Computed values

Pt4Si3Sr2Ta (P-4m2) by r2SCAN+SOC => volume 18.9 Å³/atom
K2Ti4O9 (potassium tetratitanate) (C2/m), -1.2% [010] uniaxial strain by SevenNet-l3i5 (machine-learned potential) => volume 13.8 Å³/atom
UPdSb2 (P4/nmm) by HSE06 (remark: not the ground state; doubtful) => volume 23.1 Å³/atom
Ag4Ru5 (I4/mmm) by PBEsol => volume 14.7 Å³/atom
CsRbMgCrH6 (P3m1), spins alternating (10-11) planes by r2SCAN+rVV10 => volume 16.4 Å³/atom
CsCl-type tin telluride, external pressure of 4 GPa by HSEsol => volume 25.7 Å³/atom [experiment: SnTe (Fm-3m) at ambient pressure: volume = 31.45 Å³/atom (diffraction)]
Ru6Si5W (Cmmm) by HSEsol => volume 12.6 Å³/atom
Te (Pm-3m), at 1.5 GPa by vdW-DF3-opt2 => volume 31.4 Å³/atom [experiment: Te (P3121) at ambient pressure: volume = 33.94 Å³/atom (diffraction)]
GaSiV2 (P63/mmc) by LDA => volume 14.3 Å³/atom
In6Al2Sb3As5 (R3m), at 4 GPa by r²SCAN => volume 27.7 Å³/atom
AlB2-type manganese diboride (P6/mmm) by r²SCAN (remark: not the ground state) => volume 8.0 Å³/atom [experiment: volume = 7.92 Å³/atom (diffraction)]
AgAuBr2CuI2 (C2) by PBEsol => volume 29.6 Å³/atom
Hg2Mn2SeTe3 (P3m1) by PBEsol => volume 31.1 Å³/atom
AgCu7 (P-6m2) by r²SCAN => volume 13.5 Å³/atom
Ba4ZrTaRu2O12 (R-3m), -0.5% biaxial strain in the (0001) plane by r²SCAN => volume 14.2 Å³/atom
Rh8Ru (I4/mmm), -1% (001) biaxial strain by r²SCAN => volume 13.6 Å³/atom